DFT results

| Formula | Symmetry | Method | Result | experiment |
|---|---|---|---|---|
| tetragonal Pt4Rh5Ir | P4/mmm, no. 123 | GGA-PBEsol | energy of formation 0.0 eV per atom | - |
| SrZnO2 | R-3m | SG4 | volume 19 Å³ per atom | SrZnO2 (Pnma): volume = 13.90 Å³/atom (diffraction) |